Simulation summary

Within PBE0@PBE, Hg₃Bi₂S₂Cl₈ (No. 12) ((001) in-plane biaxial strain of -2%) is found to have a calculated minimum direct band gap of 4.992 eV. Experiment gives unstrained Hg3Bi2S2Cl8 (C2/m) an optical gap of 3.26 eV (at an unstated temperature, by optical measurement).